DFT-PBE predicts that C40 vanadium disilicide (P6422) (uniaxially strained by -4.5% along [11-20]) has a mean transverse strain of 0.704 %.
PET-OMAD-S (machine-learned potential) predicts that MnP-type nickel monosilicide ((100) biaxial strain, ε = -1.5%) has a volume of 11.7 Å³/atom. In the lab, unstrained NiSi (Pnma) shows a volume of 12.10 Å³/atom (diffraction).